Formula	Symmetry	Case	Functional	Result	experiment
AuCo4NiSn2	Amm2, #38	-	EV93	magnetization M 0.5 μ_B/atom	-
W2Ru5Pt	Amm2, #38	-	r2SCAN+rVV10	volume per atom 14 Å³/atom	-
Bi2TaSbO8	P2/c, #13	-	LC-ωPBE	calculated bandgap energy 8.9 eV	-
Ir2Pb5	C2/c, #15	-	DFT-r2SCAN	B0 81 GPa	-
NaSmSe2	R-3m	-	DFT-PBEsol	volume per atom 26 Å³/atom	-
PbTe	Cmcm	-	GLLB-SC	hole effective mass (harmonic mean over directions) 0.200 m_0	PbTe (halite, Fm-3m): hole mass = 0.14 m_e (density-of-states)
Ta2O5	Pmmn	+0.5% uniaxial strain along [100]	DFT-HSE06	calculated bandgap energy 3.6 eV	unstrained Ta2O5 (phase not stated): band gap = 3.9 eV
LiCa2AlSe4	I-4	-	DFT-PBEsol	hole effective mass (harmonic mean over directions) 1.728 m_0; Hill shear modulus 5.43 GPa; Young's modulus (Voigt–Reuss–Hill average) 15.26 GPa; second-order elastic constant C11 51.81 GPa; second-order elastic constant C12 33.26 GPa	-
ilmenite nickel titanate	-	external pressure of 12 GPa	DFT-PBEsol	magnetization M 0.4 μ_B/atom	NiTiO3 (R-3) at ambient pressure: saturation moment per atom = 0.446 μB (in a saturating field, 1.5 K, pulsed-field magnetisation)
La2Pt4InSi3	P-4m2	-1% biaxial strain in the (001) plane	DFT-PBEsol	calculated bandgap energy 0.0 eV	-
L12 TiCo3	Pm-3m	+0.8% uniaxial strain along [111]	SOGGA11	near-Fermi-level density of states (DOS, window half-width ≈ 0.2 eV) 1.315 states/eV per atom; average vF 2.121 10⁵ m/s; spin polarization ratio near the Fermi energy -68.07 %; highest spin moment of any atom 1.073 μ_B; strain energy Es 0.454 meV atom⁻¹; uniaxial normal stress (compression negative) 2.092 GPa	-
PbNbO3	Pm-3m, #221	-	DFT-PBEsol	volume per atom 13 Å³/atom	-